Computed values

r2SCAN+rVV10 run on C8H18S2Te (C2/c) finished: main component V_zz of the EFG tensor at Te = -105 ×10²¹ V/m², η of the EFG at Te = 0.31, main component V_zz of the EFG tensor at S = -21.2 ×10²¹ V/m², η of the EFG at S = 0.70, S quadrupolar coupling constant C_Q (absolute value) = 35.6 MHz, highest nuclear quadrupole resonance frequency of sulfur = 19.2 MHz
r2SCAN run on NiFeZrSc (F-43m) finished: interband part of Im ε(ω) at a photon energy of 0.5 eV = 61, interband part of Im ε(ω) at a photon energy of 0.75 eV = 38, interband part of Im ε(ω) at a photon energy of 1 eV = 31, interband part of Im ε(ω) at a photon energy of 1.25 eV = 23, interband part of Im ε(ω) at a photon energy of 1.5 eV = 18, interband part of Im ε(ω) at a photon energy of 2 eV = 18
r2SCAN run on M'-TaYbO4 finished: hole eff. mass (10° from bc-plane normal) = 4.0 m0, m_h* (∥ b) = 9.1 m0, effective hole mass along a direction tilted 10° from the c axis = 11 m0
r2SCAN+rVV10 run on C16H14S4 (P21/c) finished: conduction-band effective mass = 2.20 m0
r2SCAN shifted to the HSE06 gap run on Sm4Si2O7Se3 (I41/amd) finished: refractive index n (λ → ∞) = 2.28, high-frequency relative permittivity = 5.18, index of refraction at 589 nm = 2.38, double refraction at long wavelengths = 0.009, Δn at 589 nm = 0.007, reciprocal dispersive power = 16
r2SCAN run on AlZn3La3 (C2/m) finished: number of 5d electrons per lanthanum atom in filled states = 2.5, La 5d-band center vs. E_F (occupied states) = -1.49 eV, number of 4f electrons per lanthanum atom in filled states = 0.1, La 4f-band center vs. E_F (occupied states) = -1.03 eV, number of 3d electrons per zinc atom in filled states = 9.9, Zn 3d-band center vs. E_F (occupied states) = -7.23 eV
r2SCAN+U+rVV10 run on MnPbKBr6 (P-31c) finished: formation energy per atom = -1.15 eV/atom
r2SCAN run on Sn3InBa4 (Pmm2) finished: number of 5p electrons per barium atom in filled states = 6.0, Ba 5p-band center vs. E_F (occupied states) = -14.10 eV, number of 5s electrons per indium atom in filled states = 1.5, In 5s-band center vs. E_F (occupied states) = -4.92 eV, number of 5p electrons per indium atom in filled states = 2.8, In 5p-band center vs. E_F (occupied states) = -1.22 eV
r2SCAN+rVV10 run on Bi2Ac4N2S (C2/m) finished: density of electronic states at ε_F = 0.16 per eV per atom
r2SCAN+rVV10 run on C18H28Cl4N4O10S2Zn (P-1) finished: number of 2p electrons per carbon atom in filled states = 2.7, centre of gravity of the occupied C 2p states with respect to the top of the valence band = -5.06 eV, number of 2p electrons per oxygen atom in filled states = 4.8, centre of gravity of the occupied O 2p states with respect to the top of the valence band = -3.02 eV, number of 3p electrons per sulfur atom in filled states = 1.5, centre of gravity of the occupied S 3p states with respect to the top of the valence band = -6.69 eV
r2SCAN run on AgPd2Mo (P4/mmm) finished: main component V_zz of the EFG tensor at Mo = 1.12 ×10²¹ V/m², η of the EFG at Mo = 0.00, Mo quadrupolar coupling constant C_Q (absolute value) = 0.598 MHz, highest nuclear quadrupole resonance frequency of molybdenum = 0.179 MHz, main component V_zz of the EFG tensor at Pd = 0.28 ×10²¹ V/m², η of the EFG at Pd = 0.00
r2SCAN run on GaZnNi2Sc4 (R-3m) finished: G = 46.1 GPa, Young's modulus = 120 GPa, transverse contraction ratio = 0.30, density ρ = 5.25 g cm⁻³, B = 99.9 GPa, universal anisotropic index = 0.28
r2SCAN shifted to the HSE06 gap run on KVO2(SO4)·3H2O (P21) finished: refractive index at 589 nm in a direction 4° from the a axis = 1.64, index of refraction for b-polarized light (589 nm) = 1.68, index of refraction at 589 nm almost perpendicular to the ab-plane = 1.77
HSE06 run on ZrCuNaS3 (Cmcm) finished: calculated minimum direct band gap = 1.43 eV, calculated energy gap including spin-orbit interaction = 1.40 eV; vs lab value: band gap 1.4 eV (powder, diffuse reflectance)
r2SCAN run on PdCo2 (P-3m1) finished: net magnetization = 1.35 μB per atom
r2SCAN run on NaRb3Cs4F8 (R-3m) finished: in-plane electron effective mass m*_ab = 0.44 m0, electron m* (∥ c) = 0.51 m0
r2SCAN run on PaHg2F6 (P-31m) finished: number of 5d electrons per mercury atom in filled states = 10, Hg 5d-band center vs. E_F (occupied states) = -5.78 eV, number of 6d electrons per protactinium atom in filled states = 1.3, Pa 6d-band center vs. E_F (occupied states) = -5.05 eV, number of 5f electrons per protactinium atom in filled states = 1.4, Pa 5f-band center vs. E_F (occupied states) = -4.08 eV
r2SCAN shifted to the HSE06 gap run on Li4O3H3Br (P21/m) finished: index of refraction for b-polarized light (589 nm) = 1.54, refractive index (589 nm, nearly ⊥ bc plane) = 1.54, refractive index (589 nm, 10° from c) = 1.55
r2SCAN+rVV10 run on DyHI2 (R3m) (remark: 4f levels left out) finished: energy above the ground-state hull = 0.0 meV/atom, density ρ = 6.59 g cm⁻³, DFT+SOC formation energy = -1.385 eV/atom
r2SCAN+rVV10 run on Rb2Se5 (P212121) finished: B/G ratio = 1.89, longitudinal sound velocity = 2.52 km/s, shear-wave speed c_s = 1.40 km/s, Debye velocity = 1.56 km/s, Debye temperature = 148 K, κ_min = 0.30 W/m·K
HSE06 run on Rb2KRhF6 (Fm-3m) finished: calculated E_gap = 4.72 eV
r2SCAN+rVV10 run on C4H4Cl4O3 (P21/c) finished: first-neighbor distance r(C–H) = 1.09 Å, first-neighbor distance r(C–O) = 1.38 Å, first-neighbor distance r(C–Cl) = 1.78 Å
r2SCAN run on Co9CeGe4 (I4/mcm) finished: density ρ = 8.63 g cm⁻³
HSE06 run on MgTi2P3O12 (R-3c) finished: calculated minimum direct band gap = 0.46 eV